At the r²SCAN0 level, HfO2 (space group Pca21) (-4.5% uniaxial strain along [001], other dimensions held) shows a calculated smallest direct gap of 7.349 eV. Experiment gives unstrained HfO2 (monoclinic, P21/c) a smallest direct gap of 5.61 eV (powder, 300 K, diffuse reflectance).
At the rVV10 level, MoSSe (space group Cm, #8) shows a calculated smallest direct gap of 1.363 eV.